{"formula": "MnRuAs", "sg": "P6̄2m", "xc": "PBE", "magnetization M [μB/atom]": 1.3, "experimental value": "saturation moment per atom 1.32 μB (powder, saturation magnetization)"}
{"formula": "Na3As-type sodium antimonide", "case": "under biaxial strain of -1.5% in the (0001) plane", "xc": "r2SCAN", "electron effective mass [mₑ]": 0.12}
{"formula": "InGaAl₂O₆", "sg": "Cm", "xc": "PBEsol+D3(BJ)", "remark": "doubtful: it includes the strain energy of another functional's geometry", "E_f [eV/atom]": -2.3}
{"formula": "Cu", "sg": "I4/mmm", "case": "at 9 GPa", "xc": "SevenNet-l3i5 (machine-learned potential)", "enthalpy referenced to the hcp (A3) phase [meV/atom]": 29.50}
{"formula": "In₆AlBN₂P₆", "sg": "Imm2", "case": "+2.25% uniaxial deformation along [010], cell otherwise fixed", "xc": "PBE", "mean nearest-neighbour (NN) spacing [Å]": 2.195, "minimum first-shell distance around N [Å]": 2.215, "maximum first-shell N–neighbour separation r_max [Å]": 2.263}
{"formula": "ordered Mg₀.₅Hg₀.₅S", "sg": "P4̄m2", "case": "under biaxial strain of -1.2% in the (001) plane", "xc": "PBEsol", "remark": "without LO-TO splitting", "highest Γ-point phonon frequency [1/cm]": 348}
{"formula": "cubic lanthanum aluminate", "case": "+1.5% strain applied along the [110] axis", "xc": "PBE", "calculated band gap E_g [eV]": 3.3, "experimental value": "unstrained LaAlO3 (amorphous): band gap 5.6 eV"}
{"formula": "ScAlN2", "sg": "Pna21", "xc": "LDA", "remark": "doubtful: it includes the strain energy of another functional's geometry", "E_f [eV/atom]": -1.8}
{"formula": "Cr₂WMoN₄", "sg": "P3m1", "case": "under biaxial strain of -3% in the (0001) plane", "xc": "PBE", "calculated band gap E_g [eV]": 0.0}
{"formula": "MgZn₂O₃", "sg": "R3", "case": "under biaxial strain of +2.4% in the (0001) plane", "xc": "rigid-ion Morse (force field)", "E(ε) − E(0) [meV/atom]": 5.319, "mean in-plane stress (negative in compression) [GPa]": 2.412}
{"formula": "Ag3CuAu2Sn2", "sg": "Pm", "xc": "PET-OMat-S (machine-learned potential)", "remark": "without LO-TO splitting", "highest Γ-point phonon frequency [1/cm]": 149}
{"formula": "Pd₂AuBi", "sg": "Fm3̄m", "xc": "LDA", "V/N [Å^3/atom]": 17}
{"formula": "TaS2", "case": "sheet", "xc": "CHGNet 0.3.0 (machine-learned potential)", "remark": "without LO-TO splitting", "highest Γ-point phonon frequency [1/cm]": 336}
{"formula": "Mo2SSe2Te", "sg": "P3m1", "case": "-1.5% uniaxial strain along [0001]", "xc": "PBEsol", "calculated min. direct gap [eV]": 0.838}
{"formula": "cesium tetrachlorochromate(II)", "sg": "I4/mmm", "case": "under biaxial strain of +2% in the (001) plane", "xc": "PBEsol", "ε_zz (z normal to the (001) plane) [%]": -1.081}
{"formula": "aluminum tantalate", "sg": "P4̄m2", "xc": "GW (G0W0@PBE)", "calculated band gap E_g [eV]": 4.5}